## B4N3P (P-43m)
DFT (PBE) results
bulk elastic modulus: 278 GPa

## ordered AlP0.5As0.5 (R3m)
DFT (PBEsol) results
remark: without LO-TO splitting
top zone-centre optical mode: 416 cm-1

## O3-type sodium chromite, uniaxial strain ∥ [1-100]: -1%
DFT (PBEsol) results
remark: not the ground state
lattice parameter along the a axis: 2.965 Å
cell parameter along the c axis: 15.81 Å
crystal density: 4.399 g/cm³
average nearest-neighbour interatomic distance: 2.084 Å
minimum distance from Cr to its nearest neighbors: 1.997 Å
first-shell Cr bond distance (max.): 2.006 Å
measured: unstrained NaCrO2 (O3, R-3m): a = 2.96, c = 15.94 Å

## AuAgSn8 (C222), +1.5% biaxial strain in the (001) plane
DFT (PBEsol) results
mean biaxial stress (tension positive): 0.931 GPa

## Hg3SeTe2 (C222)
r2SCAN meta-GGA results
E_f: -0.20 eV atom⁻¹

## Ge2SSe (P21/m), +4.5% shear strain between [100] and [010]
rev-vdW-DF2 results
electron effective mass m*: 0.24 mₑ

## zinc-blende Sn0.5Ge0.5
DFT-LDA results
bulk elastic modulus: 56 GPa

## anatase-type SnO2 (I41/amd)
PBE+D3 results
average volume per atom: 13.9 Å³ per atom
measured: SnO2 (P42/mnm): volume = 11.92 Å³/atom (diffraction)

## BaTaO3 (Pm-3m)
DFT (PBEsol) results
bulk elastic modulus: 197 GPa

## BaO6SrZr2 (Imm2), 8 GPa
r2SCAN meta-GGA results
remark: doubtful
m_h* (harmonic average over directions): 2.490 mₑ

## Pb5Zr3Ti2O15 (Cm), +2% uniaxial strain along [100]
PBE0 results
computed band-gap energy: 4.38 eV

## tetragonal BaTiO3 (P4mm), +2% uniaxial strain along [100], other dimensions held
DFT-LDA results
strain energy per atom: 4.727 meV atom⁻¹
stress along the uniaxial loading direction (positive for tension): 6.100 GPa

## Cu2InO4Sc (P-3m1)
DFT (PBEsol) results
bulk elastic modulus: 141 GPa

## Au2Ti (I4/mmm)
r2SCAN meta-GGA results
average volume per atom: 16.9 Å³ per atom
measured: volume = 16.74 Å³/atom (diffraction)

## MgZnO2 (P3m1)
PBEsol+D3 results
average volume per atom: 11.8 Å³ per atom

## Nb4AsP3 (Fdd2)
DFT (PBEsol) results
E_f: -1.01 eV atom⁻¹

## AlTaO4 (aluminum tantalate) (Cmmm), [100]–[001] shear strain: +5.4%
GW (G0W0 from PBE) results
computed band-gap energy: 3.52 eV

## CuNi (P-6m2), 2.5 GPa
LDA (VWN) results
average electron speed at the Fermi level: 3.337 10⁵ m/s

## S2Se2SnTi (Pm), with the lattice vectors of ZrSnS2Se2
rev-vdW-DF2 results
computed band-gap energy: 0.00 eV

## PbI2 (lead iodide), nanosheet
PET-OMat-S (machine-learned potential) results
mean in-plane stiffness (2D Young's modulus): 13.10 N/m

## BaO12Sb4Sr (P2/m), uniaxial strain ∥ [100]: +0.75%
MACE-MPA-0 (machine-learned potential) results
average volume per atom: 15.8 Å³ per atom

## ordered InSe0.5S0.5 (P3m1), 4.5 GPa
DFT-LDA results
average volume per atom: 23.8 Å³ per atom

## F3MoN3Te (Cm)
DFT (PBEsol) results
E_f: -0.80 eV atom⁻¹

## Al2NP (P3m1)
PBE0 results
computed lowest direct bandgap: 0.855 eV